Computed values

crystal & space group & theory & formation energy [eV per atom] & expt. \\
\hline
B33 ZrNi & - & DFT (PBE) & -0.48 & formation enthalpy = -101 kJ/mol (298 K, direct synthesis calorimetry) \\
tetragonal LiCoS$_{2}$ & I$\bar{4}$2d, #122 & DFT (r2SCAN) & -0.73 & - \\
monoclinic TlIn$_{5}$S$_{8}$ & C2/m, #12 & DFT (r2SCAN) & -0.74 & - \\
tetragonal Sr$_{3}$Mn$_{4}$Ni$_{2}$P$_{6}$ & I4/mmm, #139 & DFT (r2SCAN) & -0.95 & - \\
monoclinic BiClF$_{8}$ & P2/c, #13 & r2SCAN+D4 & -1.48 & - \\
TlBaI3 & Pnma & r2SCAN+rVV10 & -1.53 & - \\
Pb3(PF6)F5 & C2/m & r2SCAN+rVV10 & -2.72 & - \\
tetragonal EuMnSbF & P4/nmm, #129 & DFT (r2SCAN) & -2.00 & - \\